Calculated properties

formula; symmetry; system; theory; result; measured
SnZrBaO5; R-3m; -; DFT-r2SCAN; "density 6.35 g cm⁻³; energy relative to the most stable decomposition products 56 meV per atom; cohesive energy Ec 6.05 eV atom⁻¹"; -
TiMoSi2; Pnma; -; DFT-r2SCAN; "density 5.80 g cm⁻³; energy relative to the most stable decomposition products 186 meV per atom; cohesive energy Ec 5.37 eV atom⁻¹; density of states at the Fermi energy 0.56 per eV per atom"; -
Ni2CaSiH; Cmcm; -; DFT-r2SCAN; atomic volume 12.6 Å³/atom; -
Ni4MgS5; P-6m2; -; r²SCAN+rVV10; net magnetization 0.00 Bohr magnetons per atom; -
CoMoF7; Imma; -; HSE06+D3; atomic volume 15.2 Å³/atom; -
CuCoSe2; Cm; -; DFT-r2SCAN; E_f -0.24 eV atom⁻¹; -
Ta2ZnMgLiN5; Cc; -; DFT-r2SCAN; "density 6.82 g cm⁻³; energy relative to the most stable decomposition products 48 meV per atom; cohesive energy Ec 5.53 eV atom⁻¹"; -
ZnCu3O4; P-43n; -; DFT-r2SCAN; "density 6.60 g cm⁻³; energy relative to the most stable decomposition products 60 meV per atom; cohesive energy Ec 3.99 eV atom⁻¹"; -
ZrBiLaS5; P21/c; spin-restricted; r²SCAN+rVV10; atomic volume 22.2 Å³/atom; -
Ir3Cr2Ti; P2/c; -; DFT-r2SCAN; "density 14.35 g cm⁻³; energy relative to the most stable decomposition products 38 meV per atom; cohesive energy Ec 5.99 eV atom⁻¹; density of states at the Fermi energy 0.69 per eV per atom"; -
MoNbAlO7; P41; -; r²SCAN+rVV10; net magnetization 0.00 Bohr magnetons per atom; -
VLiO2; C2/m; -; r²SCAN+U; E_f -2.48 eV atom⁻¹; -
TiW3Mn4; P-4m2; -; DFT-r2SCAN; "maximum local moment m_max 3.44 μ_B; magnetization 0.00 T; absolute DOS spin polarization at EF 0.00 %"; -
LiMnO2; Pmmn; -; r²SCAN+U; atomic volume 9.2 Å³/atom; volume = 9.26 Å³/atom (diffraction)
B2 RuGa; Pm-3m; (210) surface; DFT-r2SCAN; surface energy per unit area 2.19 J m-2; -
VF4; I4/mmm; -; r²SCAN+U+rVV10; net magnetization 0.00 Bohr magnetons per atom; -
Ta3Si2; P4/mbm; no spin; DFT-r2SCAN; E_f -0.61 eV atom⁻¹; -
Cu3InO3; P63/mmc; -; DFT-r2SCAN; atomic volume 15.0 Å³/atom; -
Ga2Sc3LiH4; P4/mmm; -; DFT-r2SCAN; "density 3.89 g cm⁻³; energy relative to the most stable decomposition products 24 meV per atom; cohesive energy Ec 3.52 eV atom⁻¹; density of states at the Fermi energy 0.31 per eV per atom"; -
Ga4PdCr6; P4/mmm; -; DFT-PBEsol; "density 8.38 g cm⁻³; energy relative to the most stable decomposition products 40 meV per atom; density of states at the Fermi energy 0.51 per eV per atom"; -
ScMgCrH6; F-43m; -; DFT-r2SCAN; computed energy band gap 0.00 eV; -
CNCl (310) surface; Pmmn; -; r²SCAN+rVV10; surface energy per unit area 0.12 J m-2; -
PtAg4Se3; I4/m; -; r²SCAN+rVV10; net magnetization 0.00 Bohr magnetons per atom; -
SnGa4Rh8Mn2Zr3; P3m1; -; DFT-r2SCAN; E_f -0.75 eV atom⁻¹; -